Na3VP3O9N (P213): theory against experiment

### Volume
| source | value | notes |
|---|---|---|
| r2SCAN+U | 12.3 Å³/atom | calculated |
| lab | 12.40 Å³/atom | 298 K, diffraction |